Calculated properties

1. CaRhO6Br (P312): B1WC computed Eg 2.41 eV
2. AgCuNiSn (Pmmm), fixed AgCuPdSn cell: vdW-DF2 magnetic moment 0.00 μB per atom
3. Ir5Pd (P4/mmm), fixed Pt5Pd cell: HISS density of electronic states g(E) within roughly 0.2 eV on either side of the Fermi level 0.711 states/eV per atom
4. Ga2AsSb (Fdd2), ordered, space group I-42d: r2SCAN meta-GGA unit-cell parameter a 8.352 Å, b 8.358 Å, unit-cell edge length c 11.75 Å, calculated density 5.444 g/cm^3, ⟨dNN⟩ 2.513 Å
5. LuNi2 Laves phase, fixed PuNi2 cell: MACE-MPA-0 (machine-learned potential) GH 46.78 GPa, VRH-averaged elastic modulus E 122.9 GPa, second-order elastic constant C11 158.0 GPa, second-order elastic constant C12 86.13 GPa, second-order elastic constant C44 55.80 GPa, ν_VRH 0.314
6. K2NiPbO4 (P2/m), ferromagnetic order: WC magnetic moment 0.25 μB per atom
7. Ni3Sb (P63/mmc): DFT (PBEsol) volume per atom 12.4 Å3/atom; vs experiment: Ni3Sb (Pmmn): volume 13.02 Å³/atom (diffraction)
8. CS2 (P42/mnm): optB86b-vdW second-order elastic constant C33 9.62 GPa, second-order elastic constant C44 3.45 GPa, ν_VRH 0.363
9. CsTaO3 (Pm-3m): HSE06 hybrid DFT computed min. direct gap 3.117 eV, directional harmonic mean hole mass ⟨1/mh*⟩⁻¹ 0.595 mₑ
10. La2Ti2HfZrPt4 (C222): DFT (PBEsol) bulk elastic modulus 129 GPa
11. YSc4InN6 (P3m1): DFT (PBEsol) heat of formation -1.62 eV per atom
12. Li2HfSSe2 (C2/m): DFT (PBEsol) volume per atom 20.3 Å3/atom
13. MoPbO2 (P3m1): DFT-LDA density of electronic states g(E) within roughly 0.2 eV on either side of the Fermi level 0.437 states/eV per atom, Fermi velocity averaged over the Fermi surface 5.299 10⁵ m/s
14. Ta5Fe (P4/mmm): MACE-MPA-0 (machine-learned potential) heat of formation -0.04 eV per atom
15. C14N2H6TeSe (P1): rVV10 (remark: doubtful: the cell isn't fully relaxed) computed min. direct gap 1.572 eV
16. Ca6HfS8 (Fm-3m), -1.5% uniaxial strain along [111]: WC directional harmonic mean hole mass ⟨1/mh*⟩⁻¹ 0.617 mₑ
17. SrVFeP2 (I-4m2): r2SCAN meta-GGA (remark: doubtful) computed Eg 0.00 eV
18. TiVO3 (Pm-3m): r2SCAN meta-GGA (remark: not the ground state) volume per atom 11.1 Å3/atom
19. LiSr2AuO4 (P4/mmm), -2% equibiaxial strain in (001): WC (remark: doubtful) CBM effective mass 0.34 mₑ
20. MgZn2Cl6 (C2/m): rVV10 (remark: without LO-TO splitting) ω_max(Γ) 317 1/cm
21. FeCo2Rh (C2/m): PET-OMat-S (machine-learned potential) lowest q = 0 optical phonon frequency ν_opt (minus sign if imaginary) 130.6 1/cm
22. TiFe2Al (P4/mmm), -2.25% biaxial strain in the (100) plane: r2SCAN meta-GGA (remark: doubtful: the run may have ended in a false, metastable or unconverged electronic or spin state; without LO-TO splitting) ω_max(Γ) 347 1/cm
23. BaPb2Te2Se (Immm): PET-OMat-S (machine-learned potential) bulk elastic modulus 36 GPa
24. AuAg6 (R-3m), 2.5 GPa: DFT (PBEsol) volume per atom 16.5 Å3/atom